Computed values

* monoclinic La2CrMoO8 in #5, uniaxial strain ∥ [001]: +2%: PBEsol V/N 13.4 Å^3/atom
* cubic CuAg3Br4 in #215: r2SCAN+D3(BJ) (remark: doubtful: it includes the strain energy of another functional's geometry) enthalpy of formation -0.48 eV per atom
* tetragonal YTaAs in #139, (001) in-plane biaxial strain of +2.25%, no out-of-plane cell relaxation: PET-OMAD-S (machine-learned potential) lowest optical phonon frequency at Γ (imaginary shown as negative) 106.0 1/cm
* orthorhombic Hf3TiN4 in #25: r2SCAN+rVV10 V/N 11.0 Å^3/atom
* B2AsBi in P-4m2: PET-OMAD-S (machine-learned potential) C44 80.07 GPa, isotropic Poisson ratio (VRH) 0.227, isotropic aggregate VP 4.998 km s⁻¹, shear sound speed (polycrystalline) 2.969 km s⁻¹, Debye temperature (elastic) 383.5 K
* NiAs-type scandium monotelluride, uniaxial strain ∥ [11-20]: -1.5%: HSE06 V/N 25.2 Å^3/atom
* monoclinic CdTi2C in #8: PBEsol density of electronic states g(E) within roughly 0.4 eV on either side of the Fermi level 0.680 states/eV per atom, maximum phonon frequency at Γ (simulation cell) 674.9 1/cm
* orthorhombic WMoRu2 in #47: revTPSS V/N 14.5 Å^3/atom
* triclinic CdAl2SeTe3 in #1: PET-OMat-S (machine-learned potential) K0 27 GPa
* orthorhombic Ga2In5P7 in #44: PBEsol (remark: doubtful) mean clamped-ion dielectric constant 11.35, direction-averaged n(0) 3.369
* orthorhombic Pb2Sn2Se3Te in #47: HSE06 V/N 29.6 Å^3/atom
* orthorhombic Cs2Pd2PtSe4 in #69, (010) plane strained biaxially by -0.75%: r2SCAN+D3(BJ) ΔE vs. the undeformed cell 0.385 meV per atom, mean biaxial stress (tension positive) -0.290 GPa
* orthorhombic Cd2Mg2S3Se in #25: PBEsol polycrystalline shear modulus in the Voigt-Reuss-Hill approximation 16.91 GPa, Young's modulus (Voigt–Reuss–Hill average) 46.13 GPa, isotropic Poisson ratio (VRH) 0.364, isotropic aggregate VP 4.555 km s⁻¹, shear sound speed (polycrystalline) 2.106 km s⁻¹
* trigonal SrMn2Bi2 in #164: HISS (remark: not the ground state) polycrystalline shear modulus in the Voigt-Reuss-Hill approximation 24.14 GPa, Young's modulus (Voigt–Reuss–Hill average) 60.20 GPa, C11 76.27 GPa, C12 26.50 GPa, C13 21.49 GPa, C33 66.62 GPa
* rhombohedral CsZn2BO3Cl2 in #155: SevenNet-0 (machine-learned potential) K0 29 GPa
* trigonal Fr3HBr2 in #164: PBEsol mean clamped-ion dielectric constant 2.986, direction-averaged n(0) 1.728, birefringence Δn (ne − no) 0.010
* rhombohedral TiNb2C2 in #166: MACE-MPA-0 (machine-learned potential) lowest optical phonon frequency at Γ (imaginary shown as negative) 120.5 1/cm
* monoclinic I2Br in #5: rVV10 lowest optical phonon frequency at Γ (imaginary shown as negative) 25.75 1/cm
* MgZn2F6 in P-31m: PBEsol+D3(BJ) me* 0.48 m0
* monoclinic ZrSe3 (zirconium triselenide) in #11, uniaxial strain ∥ [010]: +2%: rVV10 lowest optical phonon frequency at Γ (imaginary shown as negative) 39.69 1/cm
* δ-AuSn in P63/mmc: GAM computed energy band gap 0.00 eV [measured: band gap 0 eV (B8_1, a metal, no gap)]
* hexagonal SrCdSn in #186: r2SCAN+rVV10+SOC V/N 28.6 Å^3/atom
* A15 triniobium tin: LDA density of electronic states g(E) within roughly 0.2 eV on either side of the Fermi level 1.458 states/eV per atom
* tetragonal AgIn2PSe2 in #119, (001) plane strained biaxially by +1%: HSE06 (remark: without LO-TO splitting) top zone-centre optical mode 313 1/cm
* orthorhombic SiO2 (silica) in #62: HSE06 (remark: without LO-TO splitting) top zone-centre optical mode 1028 1/cm [measured: SiO2 (P42/mnm): highest zone-centre phonon 966.2 cm⁻¹ (Raman)]
* tetragonal Al4C2SSe in #82: PBEsol harmonic mean of the directional hole effective masses 0.429 m0, polycrystalline shear modulus in the Voigt-Reuss-Hill approximation 63.74 GPa, Young's modulus (Voigt–Reuss–Hill average) 160.6 GPa, C11 169.4 GPa, C12 78.64 GPa
* tetragonal LiLa2CuO2Se2 in #115, keeping the LiLa2CuO2S2 lattice: DD-PBE0 computed minimum vertical band gap 3.163 eV
* tetragonal Zr2As in #139, P = 8 GPa: r2SCAN+rVV10 V/N 18.5 Å^3/atom
* chalcopyrite CuGaS2 in I-42d, -2% uniaxial strain along [110]: HSE06 V/N 18.8 Å^3/atom [measured: unstrained CuGaS2 (I-42d): volume 18.72 Å³/atom (diffraction)]
* orthorhombic ZrNbV2N4 in #25: PBEsol density of electronic states g(E) within roughly 0.2 eV on either side of the Fermi level 0.468 states/eV per atom, polycrystalline shear modulus in the Voigt-Reuss-Hill approximation 183.5 GPa, Young's modulus (Voigt–Reuss–Hill average) 461.1 GPa, isotropic Poisson ratio (VRH) 0.256, isotropic aggregate VP 8.746 km s⁻¹, shear sound speed (polycrystalline) 5.006 km s⁻¹
* hexagonal Ag2CoSn in #194, keeping the Mg2CoSn lattice: HSE06 computed energy band gap 0.00 eV
* monoclinic CdHgZn2Te2Se2 in #3: PBEsol K0 51 GPa